- YAu5 (F-43m, No. 216): HSEsol calculated band gap 0.00 eV
- AsSeF (P21/m, No. 11): CAM-B3LYP calculated band gap 4.93 eV
- ScYN2 (P2/m, No. 10): PBEsol calculated band gap 0.00 eV
- BeZnS2 (P-4m2, No. 115): HSE06 calculated band gap 4.13 eV
- Ag2Cu3 (C2/m, No. 12): PBEsol calculated band gap 0.00 eV
- Ga4NP2Bi (R3m, No. 160): LDA calculated band gap 0.00 eV
- In6AlP6Sb (R3m, No. 160): HLE17 calculated band gap 0.00 eV
- SnPbO3 (R3, No. 146): HSE06 calculated band gap 2.82 eV [measured: SnPbO3 (Fd-3m): band gap 2.8 eV (powder, UV-vis diffuse reflectance)]